Computed values

Calculations on NaMoIO$_6$ (P2$_1$2$_1$2) with r²SCAN+rVV10 yield a bulk elastic modulus of 54 GPa.
Experimentally, YAl3(BO3)4 (R32) has a volume of 9.02 Å³/atom (diffraction). With r²SCAN+rVV10, we obtain for huntite-type YAB a volume per atom of 9 Å³/atom.
With DFT (r2SCAN), we obtain for NaTi3W2Fe2Co3As6 (P3m1) a formation energy from the elements of -0.5 eV atom⁻¹.
With DFT (r2SCAN), we obtain for alpha-zirconium nitride chloride a formation energy from the elements of -2.1 eV atom⁻¹.
Calculations on a (100)-oriented surface of Hg$_2$GeSe$_4$ (I-42m) with r²SCAN+rVV10 yield a surface energy σ of 0.3 J m-2.
With DFT (r2SCAN), we obtain for La2Dy3Ge4 (P21/c) a formation energy from the elements of -1.0 eV atom⁻¹.
With DFT (r2SCAN), we obtain for Y$_2$ThRu$_6$ (C2/c) a volume per atom of 18 Å³/atom.
Calculations on AgSe (Pa-3) with DFT (r2SCAN) yield a formation energy from the elements of -0.1 eV atom⁻¹.
Calculations on chalcopyrite cadmium tin phosphide (I-42d) with r²SCAN+rVV10 yield a volume per atom of 25 Å³/atom.
Calculations on Sr$_3$GeV$_2$O$_9$ (P-3m1) with DFT (r2SCAN) yield a formation energy from the elements of -2.8 eV atom⁻¹.
With DFT (r2SCAN), we obtain for NiBeSi (P4/nmm) (remark: the magnetic order is undecided) a magnetic moment per atom of 0.0 μ_B/atom.
With hybrid DFT (HSE06), we obtain for MgSi$_2$C$_2$ (R-3m) (temperature: 300) a phonon thermal conductivity along c at 300 K from Boltzmann transport calculations with the HSE06 hybrid functional of 35.93 W/(m·K).